GW (G0W0 from HSE06) gives Ag₂HgSnSe₃S (Cm) a calculated band gap of 0.92 eV.

G0W0 from PBE predicts that RbCuZrS₃ (Cmcm) (on the r2SCAN structure) has a calculated band gap of 1.74 eV. In experiments on it, the band gap is 1.44 eV (diffuse reflectance).

r2SCAN meta-GGA predicts that Ga₃Pu(BO₃)₄ (C2) has a calculated band gap of 1.02 eV.

HSE06 hybrid DFT gives CoFeCr₄S₈ (F4̄3m) a calculated band gap of 1.61 eV.

HSE06 hybrid DFT predicts that Ba₂YPtO₆ (Fm3̄m) has a calculated band gap of 0.34 eV.

HSE06 hybrid DFT predicts that Fe₂PaO₄ (C2/m) has a calculated band gap of 0.35 eV.

GW (G0W0 from r²SCAN) gives Ruddlesden–Popper NaNdTiO₄ (P4/nmm) (remark: 4f levels left out) a calculated band gap of 4.63 eV.

G0W0 from r²SCAN, plus r²SCAN's shift by spin-orbit coupling gives Ba3V2O8 (R-3m) (on the r2SCAN structure) a calculated band gap of 5.92 eV. As measured, Ba3V2O8 (R-3m) has an optical gap of 4.0 eV (rhombohedral, fundamental absorption boundary, optical absorption).

GW (G0W0 from r²SCAN) predicts that cuprous oxide (Cu₂O) (Pn3̄m) has a calculated band gap of 1.75 eV. In the lab, Cu2O (Pn-3m) shows a band gap of 2.2 eV (0 K).

r²SCAN+rVV10 predicts that Ba₂Ni₂In (C2/m) has a calculated band gap of 0.00 eV.

HSE06 hybrid DFT gives CaMnRuO₆ (P312) a calculated band gap of 0.76 eV.

GW (G0W0 from HSE06) predicts that RuAl2 (Fddd) has a calculated band gap of 0.55 eV. In experiments on it, the band gap is 0.3 eV (polycrystal, 95% dense, Arrhenius fit of resistivity above 500 K).

HSE06 hybrid DFT gives NaSr2CeF8 (I-4m2) a calculated band gap of 4.77 eV.

HSE06 hybrid DFT gives BaPtIO₆ (P312) a calculated band gap of 1.31 eV.

G0W0 from r²SCAN predicts that lanthanum copper oxysulfide (LaCuOS) (P4/nmm) (on the r2SCAN structure) has a calculated band gap of 3.09 eV. In experiments on LaCuOS (P4/nmm), the band gap is 3.1 eV.

HSE06 hybrid DFT predicts that BaAgF₆ (R3̄m) has a calculated band gap of 0.93 eV.

GW (G0W0 from r²SCAN) predicts that C₆H₄CuN₅ (P1̄) has a calculated band gap of 3.34 eV.